ZnN6 in C2, at 2 gigapascals
functional: r²SCAN
volume: 13 Å³ per atom

ZnS in P6_3/mmc
functional: MACE-MPA-0 (machine-learned potential)
remark: doubtful: it relaxed to a cell whose proportions differ from the given one's by over 8%
volume: 26 Å³ per atom
experiment: ZnS (4-layer polytype, P63mc): volume = 19.81 Å³/atom (diffraction)

SnPt4S10 in C2/m, at 4.5 gigapascals
functional: rev-vdW-DF2
volume: 18 Å³ per atom

CuS2C2O6Cl6 in P-1
functional: r2SCAN+D3(BJ)
volume: 16 Å³ per atom

Ca2PtAu in Amm2, uniaxially strained by -1.2% along [100]
functional: r2SCAN+SOC
volume: 24 Å³ per atom

BiNi8CuSn2 in P3m1
functional: PET-OMat-S (machine-learned potential)
volume: 13 Å³ per atom

CaHF in F-43m
functional: PET-OMat-S (machine-learned potential)
volume: 14 Å³ per atom

TiNbRh6In4 in Pmmm
functional: PBEsol
remark: doubtful: it relaxed to a cell whose proportions differ from the given one's by over 8%
volume: 16 Å³ per atom